First-principles data

Y2Ni2Al (Immm)
functional: r2SCAN
average volume per atom: 19 Å^3/atom

La2MnGeO6 (Fm-3m)
functional: r2SCAN+U
E_f: -2.9 eV atom⁻¹

SrFe2Ge2 (C2/m)
functional: r2SCAN
average volume per atom: 19 Å^3/atom

ScCu4Be (R3m)
functional: r2SCAN
bulk modulus B0: 135 GPa

Ag2ReI2Cl4 (I4/mmm)
functional: r2SCAN+rVV10
magnetic moment per atom: 0.0 Bohr magnetons per atom

K2FeO4 (Pnma)
functional: r2SCAN+U
maximum atomic magnetic moment μ_max: 1.42 μ_B
magnetization: 0.00 T
E(lowest non-FM order) − E(FM): -1 meV per magnetic atom

Co2(AsO4)F (I41/amd)
functional: r2SCAN+U+rVV10
E_f: -1.6 eV atom⁻¹

Nb2Rh (I4/mcm)
functional: PBE
magnetic moment per atom: 0.0 Bohr magnetons per atom

SrCaPd (R3m)
functional: r2SCAN
magnetic moment per atom: 0.0 Bohr magnetons per atom

SrFe2O4 (P2/c)
functional: r2SCAN+U
average volume per atom: 13 Å^3/atom
measured: SrFe2O4 (P21/c): volume 14.32 Å³/atom (diffraction)

RbCoCl4 (I41/a)
functional: r2SCAN+U
computed electronic band gap: 1.5 eV

cinnabar HgTe
functional: r2SCAN
E_f: -0.2 eV atom⁻¹
measured: HgTe (cubic, F-43m): formation enthalpy -32.2 kJ/mol (298 K)

Ca3Zn4Si2 (Cm), ISPIN = 1
functional: r2SCAN
average volume per atom: 20 Å^3/atom

Mg3Fe2O4(OH)4 (P-3m1)
functional: r2SCAN+rVV10
magnetic moment per atom: 0.0 Bohr magnetons per atom

Cs3BO3 (P63/m)
functional: PBE
D_calc: 3.52 g cm⁻³
formation energy with respect to competing phases: -109 meV atom⁻¹
cohesion energy: 4.41 eV atom⁻¹

K2NaMoF6 (Fm-3m)
functional: PBE
computed electronic band gap: 2.1 eV

K2SO4 (Fd-3m)
functional: r2SCAN
E_f: -1.9 eV atom⁻¹
measured: K2SO4 (Pnma): formation enthalpy -343 kcal/mol (298 K)

Mg2NbN3 (Cmc21)
functional: r2SCAN
G: 52 GPa
E-modulus: 138 GPa

TiCCl6F2 (P-1)
functional: r2SCAN+rVV10
magnetic moment per atom: 0.0 Bohr magnetons per atom

MnZn2As2 (Pmmn)
functional: HSE06
magnetic moment per atom: 0.0 Bohr magnetons per atom

LiCo(SO4)2 (C2/m)
functional: r2SCAN+U
maximum atomic magnetic moment μ_max: 3.02 μ_B
magnetization: 0.00 T
E(lowest non-FM order) − E(FM): -18 meV per magnetic atom

Au2AsPO6 (Cm)
functional: HSE06
E_f: -1.1 eV atom⁻¹

Er2Rh3Zn (P-3m1)
functional: PBEsol
E_f: -0.7 eV atom⁻¹

Ra2LaSbO6 (Fm-3m)
functional: r2SCAN
magnetic moment per atom: 0.0 Bohr magnetons per atom

MnFe4Al3 (P4/mmm)
functional: PBEsol
remark: the magnetic order is undecided
magnetic moment per atom: 0.1 Bohr magnetons per atom

Ni2TaTe2 (Pnma)
functional: r2SCAN+rVV10
E_f: -0.4 eV atom⁻¹

B19 AuCd (Pmma)
functional: r2SCAN
magnetic moment per atom: 0.0 Bohr magnetons per atom

H4P2O2 (P21)
functional: r2SCAN+D4
E_latt: 87.7 kJ/mol

Cs2InCl5 (Cmcm)
functional: G₀W₀@r2SCAN, before the exciton
computed fundamental gap from G0W0 without electron–hole interaction: 5.80 eV

HfZrO4 (Cmmm)
functional: r2SCAN
magnetic moment per atom: 0.0 Bohr magnetons per atom

K3PO4 (Cmc21)
functional: PBE
magnetic moment per atom: 0.0 Bohr magnetons per atom

Th3Ni2CuIn3 (P-62m)
functional: r2SCAN
bulk modulus B0: 99 GPa